Na2Mn3Cl8 (sodium manganese chloride) (R-3m, rhombohedral), spin-parallel state; PBEsol; volume per atom: 23 Å3/atom; vs measured: Na2Mn3Cl8 (R-3m): volume = 24.19 Å³/atom (diffraction)
Sr2HfZrP4 (Cmmm), P2/m order with 62% unlike pairs; r2SCAN; volume per atom: 22 Å3/atom